compound & space group & system & functional & volume [Å³/atom] & observed \\
\hline
defect chalcopyrite Al2CdS4 & I-4, tetragonal & - & PET-OMat-S (machine-learned potential) & 23 & volume = 22.82 Å³/atom (diffraction) \\
cubic Li3Sb & - & -0.8% uniaxial strain along [110] & GGA-PBE & 18 & unstrained Li3Sb (Fm-3m): volume = 17.75 Å³/atom (diffraction) \\
D022 Al3Ti & - & at 6 GPa & GGA-PBE & 15 & - \\
Al2PSb & P-4m2 & +1.5% uniaxial strain along [001] & LDA & 24 & - \\